DFT results

crystal; symmetry; case; method; remark; result; observed
potassium sodium selenide KNaSe; Pnma, orthorhombic; -; MACE-MPA-0 (machine-learned potential); -; volume 29 Å³ per atom; volume = 28.00 Å³/atom (diffraction)
neodymium oxide Nd₂O₃; P3̄m1, trigonal; -; PBEsol; -; volume 14 Å³ per atom; Nd2O3 (P321): volume = 15.35 Å³/atom (diffraction)
hexagonal HfB₂; -; -; LDA; -; density of states within about 0.2 eV of the Fermi level 0.092 states/eV per atom; -
TaNbC; P-3m1; -1.5% biaxial strain in the (11-20) plane; r²SCAN; doubtful; energy relative to the unstrained cell 9.935 meV/atom; -
SnSb₂Te₄; -; freestanding sheet; PBE; -; "lattice constant a 4.359 Å; mean distance to the nearest neighbour 3.078 Å; height between the outermost atoms 11.13 Å; shortest distance from Sn to its first shell of neighbours 3.164 Å; longest distance from Sn to its first shell of neighbours 3.164 Å"; -
SrNb2C2; P2/m; -1% biaxial strain in the (001) plane; r²SCAN; -; volume 17 Å³ per atom; -
intermetallic W₃Ni₂; P4/mmm, tetragonal; -; revTPSS; doubtful: it includes the strain energy of another functional's geometry; formation energy 0.1 eV per atom; -
K₂GeAs₂; Ibam, orthorhombic; -; HSE06@PBE; -; calculated smallest direct gap 1.607 eV; -
hexagonal LiI; -; (0001) in-plane biaxial strain of -1.2%; PET-OMat-S (machine-learned potential); -; volume 33 Å³ per atom; unstrained LiI (Fm-3m): volume = 27.00 Å³/atom (diffraction)
Al3B3N4Sb2; Amm2; -; PBE+D3(BJ); -; "density 4.227 g/cm³; mean distance to the nearest neighbour 1.680 Å; lattice constant a 5.715 Å; lattice constant b 3.038 Å; lattice constant c 18.69 Å; mean distance from the Sb site to its 2 nearest neighbours 2.280 Å"; -
GeSi2N4; P21/m; -0.5% uniaxial strain along [001]; PBE; -; electron effective mass 0.42 electron masses; -
indium sulfide In₂S₃; R3̄c, rhombohedral; (101̄0) in-plane biaxial strain of +2%; r²SCAN; -; calculated smallest direct gap 0.754 eV; unstrained In2S3 (β, I41/amd): smallest direct gap = 2.03 eV (300 K, optical)
NiPt; R-3m; -; PBE; -; magnetic moment 0.5 μB per atom; Ni0.5Pt0.5 (alloy, Fm-3m): saturation moment per atom = 0.22 μB (average moment per atom)
PbGeO2; P4/nmm; -; r2SCAN+rVV10; -; calculated smallest direct gap 1.856 eV; -
copper aluminum molybdenum sulfide CuAlMo₂S₈; P2, monoclinic; -; PBEsol; -; formation energy -0.5 eV per atom; -
magnesium zinc oxide MgZnO₂; P6̄m2, hexagonal; -; PBEsol; -; volume 11 Å³ per atom; -
AlGaBiInSb₄; Ama2, orthorhombic; -; LDA; -; density of states within about 0.4 eV of the Fermi level 0.263 states/eV per atom; -
Ga4Al4As7Sb; Pm; -; PBE; -; calculated band gap 0.5 eV; -
Mg₂HgSeTe₂; P3m1, trigonal; -; HSE06@PBE; -; calculated band gap 1.2 eV; -
Ga₂BP₃; P3m1, trigonal; -; PBEsol; -; "transverse speed of sound in a polycrystal 4.085 km/s; elastic Debye temperature 522.4 K"; -
ScTeCl; -; sheet, -2% uniaxial strain along a shortest lattice vector; r2SCAN+rVV10; -; calculated band gap 2.3 eV; -
cubic VO; -; (110) in-plane biaxial strain of +1.5%; AM05; -; calculated band gap 0.0 eV; -
AlB2-type CrB2; P6/mmm; at 8 GPa; PBEsol; -; "density of states within about 0.2 eV of the Fermi level 0.765 states/eV per atom; mean Fermi velocity 2.815 10⁵ m/s; spin polarisation near the Fermi level 50.97 %; largest spin moment on one atom 0.771 μB"; CrB2 (P6/mmm): ordered moment = 0.5 μB (for Cr, in a cycloidal order, by neutron scattering, on a very thin sample)
titanium silicide TiSi; Cmmm, orthorhombic; (010) in-plane biaxial strain of +4.5%; RPBE; -; "density of states within about 0.2 eV of the Fermi level 0.520 states/eV per atom; energy relative to the unstrained cell 21.92 meV/atom; mean in-plane stress, positive in tension 3.920 GPa"; -
awaruite (FeNi₃); -; -; PBE; -; "density of states within about 0.2 eV of the Fermi level 0.748 states/eV per atom; mean Fermi velocity 3.266 10⁵ m/s; spin polarisation near the Fermi level -59.73 %; shear modulus (Hill average) 98.64 GPa; Young's modulus (Hill average) 253.7 GPa; elastic constant C11 279.6 GPa"; C11 = 246 GPa (298 K)
calcium boride CaB₆; Pm3̄m, cubic; -; r2SCAN+rVV10; -; volume 10 Å³ per atom; volume = 10.17 Å³/atom (diffraction)
scandium calcium tin oxide Sc₂CaSnO₆; R3, rhombohedral; -; PBE; -; formation energy -2.9 eV per atom; -
hafnium tin sulfide HfSnS₄; P2₁/c, monoclinic; -; PBE; -; shortest distance from Sn to another atom 2.569 Å; -
Ba₃O₂Se; P3̄m1, trigonal; -; r²SCAN; -; "density 5.661 g/cm³; mean distance to the nearest neighbour 2.894 Å; lattice constant a 4.148 Å; lattice constant c 10.29 Å; mean distance from the Ba site to its 6 nearest neighbours 2.955 Å"; -
A15 PbV₃; -; -; PBE; -; volume 16 Å³ per atom; volume = 15.04 Å³/atom (diffraction)
zinc tin oxide ZnSnO₃; R32, rhombohedral; geometry optimized from trigonal R32; PW91; -; electron effective mass 0.19 electron masses; -
magnesium cadmium sulfide MgCdS₂; R3̄m, rhombohedral; -; SevenNet-l3i5 (machine-learned potential); -; volume 19 Å³ per atom; -